Computed values

r2SCAN+rVV10 run on CdCu2SiS4 (Pc) finished: theoretical E_g = 1.6 eV [experimental value: CdCu2SiS4 (Pmn21): band gap 2.52 eV (powder, UV/Vis/NIR diffuse reflectance)]